Simulation summary

| Formula | Space group | System | Method | Result | experiment |
|---|---|---|---|---|---|
| Ba2Ag | R-3m | - | DFT-r2SCAN | hyperbolic bandwidth 0.00 eV; metric chroma (C*) 28; lightness in CIE L*a*b* colour space 82; a* value -9; b* component in CIE L*a*b* color space 26; lowest plasma energy E$_{p}$ over electric-field directions 2.87 eV | - |
| 3R-CuAlO$_{2}$ | - | temperature: 300, grain: 20, mass of: Al, mass: 45.0 | Boltzmann equation in r²SCAN+U, with Al's mass set to 45 | κ$_{l}$,avg (300 K, BTE, r2SCAN+U, mass of one element modified) 55.11 W/m-K; κ$_{L}$ along the highest-κ$_{L}$ direction with one element's mass modified (BTE, r²SCAN+U, 300 K) 72.88 W/m-K; lattice thermal conductivity along the least conductive direction at 300 K (BTE, r2SCAN+U, atomic mass of one element modified) 46.22 W/m-K; ratio of κ$_{ph}$ in the most conductive direction to that in the least conductive at 300 K with one element assigned a different mass (BTE, r2SCAN with Hubbard U) 1.58; average κ$_{L}$ without isotope scattering at 300 K (r2SCAN+U BTE, one element's mass changed) 55.71 W/m-K; mean phonon Γ/ω at 300 K (r2SCAN+U BTE, atomic mass of one species altered) 1.79 % | - |
| Ge3Si | P-4m2 | - | r²SCANh | ε$_{s}$ 13.6 | - |
| Li$_{2}$PtAl | F$\bar{4}$3m | - | DFT-r2SCAN | V/N 13.6 Å³/atom | volume = 13.47 Å³/atom (diffraction) |